Simulation summary

Within MACE-MPA-0 (machine-learned potential), intermetallic SrZn₂Ag₃ (P6/mmm, #191) is found to have a frequency of the lowest Γ-point optical mode (negative values denote imaginary frequencies) of 55.26 1/cm. Within r2SCAN, AuCuS (gold copper sulfide) (Cmcm, #63) (using the AgCuS cell parameters) is found to have a frequency of the lowest Γ-point optical mode (negative values denote imaginary frequencies) of 20.92 1/cm. InGa₃N₄ (indium gallium nitride) (P4̄m2, #115) was studied in PBEsol, where its frequency of the lowest Γ-point optical mode (negative values denote imaginary frequencies) equals 106.9 1/cm, its Tr(κ_L)/3 at 300 K equals 87.57 W/m·K, its lattice thermal conductivity κ_⊥ (normal to c) at 300 K equals 101.6 W/m·K, its lattice contribution to the c-axis thermal conductivity at 300 K equals 59.48 W/m·K and its average κ_L at 300 K (isotopically pure) equals 99.71 W/m·K. In experiments on In0.25Ga0.75N (alloy, P63mc), the thermal conductivity is 2.8 W/(m K) (film, 608 nm, 295 K, time-domain thermoreflectance). Within PBEsol, FeAl₂Si (iron aluminum silicide) (P6₃/mmc, #194) is found to have a frequency of the lowest Γ-point optical mode (negative values denote imaginary frequencies) of 149.3 1/cm. HfSe₂Te₂Ti (Pm, #6) (biaxially strained by +1.5% in the (100) plane, cell otherwise fixed) was studied in r2SCAN+D3(BJ), where its frequency of the lowest Γ-point optical mode (negative values denote imaginary frequencies) equals 72.16 1/cm. Within r2SCAN, As₂BeMgP₂Sn₂ (P1, #1) is found to have a frequency of the lowest Γ-point optical mode (negative values denote imaginary frequencies) of 82.76 1/cm. Within PBEsol, As₂Bi₂GaIn₃ (Pmm2, #25) (remark: metallic, and in good metals electrons carry most of the heat; the lattice part leaves out scattering by electrons, so may be too high) is found to have a frequency of the lowest Γ-point optical mode (negative values denote imaginary frequencies) of 27.28 1/cm, a Tr(κ_L)/3 at 300 K of 3.438 W/m·K and an average κ_L at 300 K (isotopically pure) of 3.441 W/m·K. Within PET-MAD-S 1.6 (machine-learned potential), LiAuSi₂ (lithium gold silicide) (P6̄m2, #187) is found to have a frequency of the lowest Γ-point optical mode (negative values denote imaginary frequencies) of 19.87 1/cm.